{"formula": "PdNi3", "sg": "Cmmm", "case": "-3.6% biaxial strain in the (100) plane", "xc": "GGA-PBE", "net spin moment [μB per atom]": 0.6, "lab value": "unstrained Ni0.75Pd0.25 (alloy, Fm-3m): saturation moment per atom 0.59 μB"}
{"formula": "Sr2HfTiO6", "sg": "Fm-3m", "case": "-1.2% uniaxial strain along [001]", "xc": "SevenNet-0+D3(BJ) (machine-learned potential)", "volume [Å^3/atom]": 13}
{"formula": "HgZn2SeTe2", "sg": "P3m1", "case": "-3.6% biaxial strain in the (0001) plane", "xc": "PBEsol+D3(BJ)", "remark": "without LO-TO splitting", "ω_max(Γ) [1/cm]": 244}
{"formula": "rock-salt scandium nitride", "xc": "PET-MAD-S 1.6 (machine-learned potential)", "volume [Å^3/atom]": 11, "lab value": "volume 10.94 Å³/atom (diffraction)"}
{"formula": "WNi2Al", "sg": "Fm-3m", "case": "at 8 GPa", "xc": "AM05", "DOS within ~0.2 eV of EF [states/eV per atom]": 0.628}
{"formula": "Sr2TiRuO6", "sg": "I4/m", "case": "+1.6% biaxial strain in the (001) plane, other dimensions held", "xc": "LAK", "net spin moment [μB per atom]": 0.2}
{"formula": "HfTi2Si3", "sg": "Cmmm", "case": "at 8 GPa", "xc": "PET-OMat-S (machine-learned potential)", "volume [Å^3/atom]": 15}
{"formula": "CsCl-type LiAg", "sg": "Pm-3m", "case": "+2% uniaxial strain along [110]", "xc": "GGA-PBE", "volume [Å^3/atom]": 16, "lab value": "unstrained LiAg (Pm-3m): volume 15.90 Å³/atom (diffraction)"}
{"formula": "Ti2MoIrSi4", "sg": "Pm", "case": "-4.5% biaxial strain in the (001) plane", "xc": "GGA-PBE", "strain energy per atom [meV/atom]": 42.17, "mean in-plane stress σ∥ (positive = tensile) [GPa]": -10.34}
{"formula": "Ni2Ti2O7", "sg": "C2/m", "xc": "PBE+U", "largest atomic spin magnetic moment [Bohr magnetons]": 2.120}
{"formula": "carbon (C)", "sg": "Fd-3m", "xc": "non-SCC DFTB (tight binding)", "bulk modulus [GPa]": 485, "lab value": "bulk modulus 443 GPa (diamond, polycrystal, CVD diamond)"}
{"formula": "RbLiTa2O6", "sg": "R3m", "xc": "MACE-MPA-0 (machine-learned potential)", "Hill-averaged shear modulus GH [GPa]": 25.03, "VRH-averaged elastic modulus E [GPa]": 70.72, "Poisson's ratio (Hill)": 0.413}